La-Ni-Zn compound La11Ni4Zn9 (Cmmm)
functional: r2SCAN meta-GGA
mean atomic volume: 24.0 A^3/atom

rubidium lithium tin telluride RbLiSnTe2 (C2/m)
functional: r2SCAN+rVV10
mean atomic volume: 34.1 A^3/atom

K7O2Br3 (I4/mmm)
functional: r2SCAN+rVV10
mean atomic volume: 29.1 A^3/atom

hafnium palladium germanide Hf6PdGe2 (P-62m)
functional: r2SCAN meta-GGA
mean atomic volume: 19.6 A^3/atom

Y-Ru-Sn compound Y12Ru6Sn (Im-3)
functional: r2SCAN meta-GGA
mean atomic volume: 25.3 A^3/atom

praseodymium ruthenium germanide Pr2Ru3Ge5 (Ibam)
functional: r2SCAN meta-GGA
mean atomic volume: 18.4 A^3/atom
measured: Pr2Ru3Ge5 (P4/mnc): volume = 17.77 Å³/atom (298 K, diffraction)

Mg-Rh compound MgRh3 (I4/mmm)
functional: r2SCAN meta-GGA
mean atomic volume: 14.2 A^3/atom

Ti-Nb compound Ti5Nb3 (Pmm2)
functional: r2SCAN meta-GGA
mean atomic volume: 17.7 A^3/atom

CuMgSi2O6 (C2/c)
functional: r2SCAN+U
mean atomic volume: 10.3 A^3/atom

barium calcium gallium oxide Ba2CaGa2O6 (I4/mmm)
functional: r2SCAN meta-GGA
mean atomic volume: 14.1 A^3/atom

Ni5SiSe2 (I4/mmm)
functional: r2SCAN+rVV10
mean atomic volume: 13.9 A^3/atom

Co-Rh compound Co7Rh3 (C2/m)
functional: r2SCAN meta-GGA
mean atomic volume: 12.1 A^3/atom

C12H28N6NiS2 (P-1)
functional: r2SCAN+rVV10
mean atomic volume: 8.5 A^3/atom

Ba4Al3TiO4(PO4)4F4 (P-1)
functional: r2SCAN meta-GGA
mean atomic volume: 12.5 A^3/atom

NpO5S (C2/c)
functional: r2SCAN meta-GGA
mean atomic volume: 16.0 A^3/atom

K2ClF6 (C2/m)
functional: r2SCAN meta-GGA
mean atomic volume: 15.0 A^3/atom

Ni-Pd-Pt compound NiPd2Pt (P4/mmm)
functional: r2SCAN meta-GGA
mean atomic volume: 14.1 A^3/atom

rubidium lithium aluminum antimonide Rb2LiAlSb2 (Ibam)
functional: r2SCAN+rVV10
mean atomic volume: 31.7 A^3/atom

Ba-Ni-Pd-Zn compound BaNiPdZn (R3m)
functional: r2SCAN meta-GGA
mean atomic volume: 22.3 A^3/atom

LaCu2InO4 (P-3m1)
functional: r2SCAN meta-GGA
mean atomic volume: 16.0 A^3/atom

RbDySe2O8 (P-3)
functional: r2SCAN meta-GGA
mean atomic volume: 17.8 A^3/atom

Sc-Ir-Zn compound ScIr4Zn8 (I4/mmm)
functional: r2SCAN meta-GGA
mean atomic volume: 15.3 A^3/atom

Ga3Cm(BO3)4 (R32)
functional: r2SCAN meta-GGA
mean atomic volume: 9.8 A^3/atom

Zr-Pd-Au compound ZrPd9Au2 (P4/mmm)
functional: r2SCAN meta-GGA
mean atomic volume: 15.7 A^3/atom

Co-Rh-Ga compound CoRh3Ga4 (P4/mmm)
functional: r2SCAN meta-GGA
mean atomic volume: 13.1 A^3/atom

Rh-Pd-Ga compound RhPd2Ga8 (C2/m)
functional: r2SCAN meta-GGA
mean atomic volume: 16.2 A^3/atom

strontium rhodium palladium antimonide SrRhPdSb2 (P4/nmm)
functional: r2SCAN meta-GGA
mean atomic volume: 22.7 A^3/atom

ScCuAu2 (Pmmn)
functional: r2SCAN meta-GGA
mean atomic volume: 16.7 A^3/atom

NaBiMnCl6 (P-31c)
functional: r2SCAN+U+rVV10
mean atomic volume: 26.0 A^3/atom

CaLa5Mg6 (Cmmm)
functional: r2SCAN meta-GGA
mean atomic volume: 31.6 A^3/atom

Y-Ru-Ir compound Y2RuIr (P4/mmm)
functional: r2SCAN meta-GGA
mean atomic volume: 19.7 A^3/atom

Sr19Cu19O41 (Cmmm)
functional: r2SCAN meta-GGA
mean atomic volume: 13.0 A^3/atom